DFT results

Crystal & Symmetry & Case & experiment & Method & Calculated energy band gap [eV] \\
\hline
K2BiSbO6 & R3 & (10-10) plane strained biaxially by -4.5%, remaining dimensions unchanged & - & GGA-PBEsol & 1.7 \\
ordered Ge0.5Sn0.5Se2 & - & 2D sheet, both in-plane lattice constants changed by +1.6% & - & GGA-PBE & 0.3 \\
SnGeSb4Te8 & C2/m & -1.6% isotropic strain within the (100) plane & - & GGA-PBE & 0.0 \\
PbHgS2 & P3m1 & - & - & optB88-vdW & 0.8 \\
Hg2Sn2SeTe3 & P4/mmm & using the Pb2Sn2SeTe3 cell parameters & - & GGA-PBE & 0.0 \\
wurtzite GaAs & P63mc & +2.25% shear strain between [11-20] and [1-100] & unstrained GaAs (phase not stated): band gap 1.42 eV (crystalline material) & HSE06@PBE & 1.1 \\
ordered Cd0.5Zn0.5Te & P-4m2 & - & - & GGA-PBE & 0.7 \\
Ba2ZrTiO6 & P4/mmm & [100]–[001] shear strain: +3.6% & unstrained Ba2ZrTiO6 (alloy, Pm-3m): band gap 3.3 eV (diffuse reflectance) & HSE03 & 3.0 \\
hexagonal Ag2O & P-3m1 & +1.5% biaxial strain in the (0001) plane & unstrained Ag2O (Pn-3m): band gap 1.2 eV (approximate value) & PBEsol+SOC & 0.0 \\
Ag2CdPb & Fm-3m & - & - & r²SCAN & 0.0 \\
Hf2ZrS4Se2 & - & 2D sheet, uniaxial Δa/a0 = +3.2%, with a the shortest lattice vector & - & HSE06@PBE & 2.0 \\
Li5PS4Cl2 & Amm2 & - & - & HSE06@PBE & 3.9 \\
CdTeMoO6 & - & sheet & - & GLLB-SC & 4.9 \\
β-YPS & - & - & - & GW (G0W0 from PBE) & 6.9 \\
Si2GeN4 & P2_1/m & uniaxial strain ∥ [010]: +2% & - & GGA-PBEsol & 3.4 \\
Cd4S2TeSe & P4mm & - & - & optB88-vdW & 0.0 \\
Nb4Te3SSe4 & - & sheet, +3.2% uniaxial strain along a shortest lattice vector & - & LDA & 0.0 \\
WMo4 & Fmmm & +2% biaxial strain in the (001) plane & - & GGA-PBE & 0.0 \\
MgGeO2 & Cm & external pressure of 2 GPa & - & LDA & 1.1 \\
In2GaAlN4 & P3m1 & +2.4% uniaxial deformation along [0001], cell otherwise fixed & - & PBE0@PBE & 1.9 \\
ordered In0.5Ga0.5S & P6_3mc & using the InGaSe2 cell parameters & - & r²SCAN+rVV10 & 0.9 \\
In3GaO6 & R3 & - & - & GGA-PBE & 1.3 \\
Li2ZnOSe & P4/mmm & uniaxial strain ∥ [100]: +1.2% & - & PBE+U & 0.2 \\
LiRuY2 & Fm-3m & - & - & PBE+SOC & 0.0 \\
orthorhombic perovskite sodium magnesium trifluoride & - & - & - & PBEsol+D3 & 6.8 \\
ordered Ge0.5Sn0.5C & P-6m2 & - & - & GW (G0W0 from PBE) & 1.4 \\
ordered ZnSe0.8Te0.2 & I-4m2 & - & - & r²SCAN & 1.4 \\
SnGeSi10 & Cm & (100) plane strained biaxially by -3%, remaining dimensions unchanged & - & HSE06@PBE & 0.8 \\
Hf2ZrNb2N5 & Immm & +1.5% isotropic strain within the (001) plane & - & GGA-PBE & 0.0 \\
LiCuB2C2 & P-3m1 & - & - & GGA-PBEsol & 0.8 \\
TaW2ReS8 & P2/m & - & - & LDA & 0.0 \\
WTaSe3Te & P3m1 & -2.4% uniaxial strain along [11-20], other dimensions held & - & TPSS & 0.0 \\